Experiment gives BaNb2O6 (P21/c) a volume of 13.86 Å³/atom (diffraction). At the HISS level, BaNb2O6 (barium metaniobate) in Pbam shows a volume of 13.6 Å³ per atom.